Computed values

| crystal | space group | system | functional | volume [Å3/atom] | experimental value |
|---|---|---|---|---|---|
| trigonal ScSnIO₆ | P312 | +2.4% biaxial strain in the (0001) plane | PET-OMat-S (machine-learned potential) | 15.1 | - |
| KTl2InBr4 | P2/m | -0.8% biaxial strain in the (100) plane | PET-OMat-S (machine-learned potential) | 38.1 | - |
| Zr2Ti3VO2 | Imm2 | - | PET-OMat-S (machine-learned potential) | 15.0 | - |
| gamma-Si₃N₄ | - | - | PBEsol+D3(BJ) | 8.2 | Si3N4 (P63/m): volume 10.40 Å³/atom (295 K, diffraction) |
| monoclinic Sn₅Ge₃Si₂ | Cm | - | PBEsol | 27.9 | - |
| orthorhombic InAl₂BAs₄ | Amm2 | - | r²SCAN | 21.9 | - |
| tetragonal HfMoNiSi₂ | I4̄m2 | - | rVV10 | 15.4 | - |
| cubic NiN | F4̄3m | - | PET-OMat-S (machine-learned potential) | 10.1 | - |